Ba$_3$NiTa$_2$O$_9$ (barium nickel tantalate) in P$\bar{3}$m1, No. 164 / DFT-PBE / volume 13.8 Å³/atom; vs lab value: volume = 13.53 Å³/atom (diffraction)
K$_2$Mn$_4$GeS$_3$ in Amm2, No. 38 / DFT-r2SCAN / net moment 0.00 μB/atom
Zr$_3$TiO$_8$ in I$\bar{4}$2m, No. 121 / DFT-HSE06 / calculated band gap 5.13 eV
Zr$_2$NCl$_2$ in R$\bar{3}$m, No. 166 / r2SCAN+rVV10 / volume 17.9 Å³/atom
CsPbO(CO$_3$) in Cm, No. 8 / DFT-r2SCAN / net moment 0.00 μB/atom
Na$_9$(N$_3$)I$_8$ in Immm, No. 71 / DFT-PBE / energy of formation -1.02 eV/atom
PtInI$_7$ in P$\bar{1}$, No. 2 / r2SCAN+rVV10 / net moment 0.00 μB/atom
alpha-aluminium oxide in R$\bar{3}$c, No. 167 / r2SCAN+rVV10 / energy of formation -3.37 eV/atom; vs lab value: formation enthalpy = -3.4735 eV/atom (rhombohedral, 298 K)